Simulation summary

ScInAl2N4 [P3m1, No. 156] by HSE06 => computed minimum vertical band gap 2.707 eV
Hf3S4Se2 [Cm, No. 8], +0.5% biaxial strain in the (010) plane by PBE+D3(BJ) => computed minimum vertical band gap 0.914 eV
GaB5N3P3 [P-6m2], at 2 GPa by HSE06@PBE => computed minimum vertical band gap 0.910 eV
HfZrO4 [P-4m2, No. 115], +1.6% uniaxial strain along [110] by GW (G0W0@PBE) => computed minimum vertical band gap 5.808 eV
MgZnO2 [P3m1, No. 156], -1.5% uniaxial strain along [1-100] by GW (G0W0@LDA) => computed minimum vertical band gap 3.626 eV; vs experiment: MgZnO2 (alloy, P63mc): band gap 4.5 eV (film)
rock salt AlN by PBEsol => computed minimum vertical band gap 5.383 eV; vs experiment: AlN (F-43m): smallest direct gap 5.93 eV (film, spectroscopic ellipsometry)
HfSn2GeO8 [Cm] by HSE06@PBE => computed minimum vertical band gap 3.843 eV
Mo4SSe6Te [Pm, No. 6] by PBE+D3(BJ) => computed minimum vertical band gap 1.012 eV
Li2TaNbO6 [P4/m, No. 83], at 8 GPa by PBE => computed minimum vertical band gap 2.358 eV
TiSi2O6 [C222, No. 21] by PW91 => computed minimum vertical band gap 4.258 eV
CdGe2SiS5 [Cm, No. 8] by r²SCAN => computed minimum vertical band gap 1.113 eV
Li2NbAsO6 [R-3, No. 148] by HSE06@PBE => computed minimum vertical band gap 4.558 eV
Sc3GaO6 [R3] by GLLB-SC => computed minimum vertical band gap 7.538 eV
AlBN2 [Pmc21], +1% uniaxial strain along [100] by GW (G0W0@PBE) => computed minimum vertical band gap 6.143 eV
GaIn2AlO6 [R3] by B3LYP => computed minimum vertical band gap 4.353 eV
LaLuAl2O6 [Pmma, No. 51] by PBE0@PBE => computed minimum vertical band gap 6.860 eV